Calculated properties

r²SCAN predicts that AlIrO3 [P21/c] (remark: the magnetic order is undecided) has a net magnetic moment μ of 0.00 μB per atom. HSE predicts that tetragonal Mg1 O4 Si1 V1 [P4_122, tetragonal] has a calculated band gap of 4.00 eV. r2SCAN+rVV10 gives ScIn3Se6 [P21/m] a net magnetic moment μ of 0.00 μB per atom. Measurements on Nb (Im-3m) find a volume of 18.56 Å³/atom (diffraction). r²SCAN predicts that columbium has a volume per atom of 18.0 Å3/atom. r2SCAN+U predicts that Li3FeO4 [Pmn21] has a B0 of 67 GPa. r²SCAN predicts that orthorhombic Ag1 Bi3 Ca1 Rh1 Ti1 [Pmm2, orthorhombic] has a volume per atom of 24.7 Å3/atom. r²SCAN gives hexagonal dinickel germanide [P6_3/mmc, hexagonal] (non-spin-polarized) a volumetric mass density of 9.14 g/cc, an E_coh of 4.62 eV per atom and a total density of states (TDOS) at EF of 0.602 per eV per atom. r2SCAN+rVV10 predicts that monoclinic Bi2 Cs1 O6 V1 [P2_1/m, monoclinic] has a ΔHf of -1.94 eV per atom.